- emplectite (CuBiS₂), +2.4% (001) biaxial strain: PBEsol+U me* 0.38 m₀
- Fe₇Ru (P6̄m2, hexagonal), under 4 GPa pressure: GGA-PBEsol (remark: doubtful) density of electronic states g(E) within roughly 0.2 eV on either side of the Fermi level 1.090 states/eV per atom
- sodium disilicate (Na₂Si₂O₅) (Ccc2, orthorhombic): GGA-PBE me* 0.51 m₀
- NbTi₃Si₄ (Pm, monoclinic): GGA-PBE (remark: doubtful: it includes the strain energy of another functional's geometry) E_f -0.72 eV atom⁻¹
- SnWO5 (Amm2): r²SCAN E_f -1.94 eV atom⁻¹
- NiFe (P4mm), -1% biaxial strain in the (001) plane: EAM (force field) E(ε) − E(0) 0.959 meV atom⁻¹, mean in-plane normal stress in the tension-positive convention -1.455 GPa
- Hf3Mo3CN5 (P3m1): DFT-LDA (remark: doubtful: it includes the strain energy of another functional's geometry) E_f -1.17 eV atom⁻¹
- theta-tantalum mononitride: optB88-vdW V/N 11.0 Å³/atom; vs expt.: volume = 10.78 Å³/atom (diffraction)
- NaCuB₂Te₄ (I422, tetragonal), under 4 GPa pressure: GGA-PBE density of electronic states g(E) within roughly 0.2 eV on either side of the Fermi level 0.135 states/eV per atom
- Cs2PbF6 (Fm-3m): HSE06@PBE computed band-gap energy 5.57 eV
- HfCrCN (R3m), at 5 GPa: GGA-PBE V/N 10.4 Å³/atom
- NbMo2S3Se3 (P3m1): optB88-vdW E_f -0.95 eV atom⁻¹
- W₂CoPt (Pmm2, orthorhombic): revTPSS density of electronic states g(E) within roughly 0.2 eV on either side of the Fermi level 0.562 states/eV per atom, mean Fermi speed 4.518 10⁵ m/s
- In₂GaP₃ (Cm, monoclinic), Cm ordering: MACE-MPA-0 (machine-learned potential) V/N 24.8 Å³/atom
- Sb₄S₃SeTe₂, atomically thin sheet, uniaxial strain εxx = +4%, x ∥ shortest lattice vector: GGA-PBEsol in-plane transverse strain -1.127 %
- Cu₃PO₄F₃ (R3, rhombohedral): MACE-MPA-0 (machine-learned potential) V/N 15.4 Å³/atom